According to GGA-PBEsol, alpha-NaS has a volume of 22 Å3/atom. When NaS (R-3m) is measured, the volume is 26.23 Å³/atom (diffraction). According to MACE-MPA-0 (machine-learned potential), Ca<sub>2</sub>NiPtGa in Imm2, #44 has a volume of 21 Å3/atom.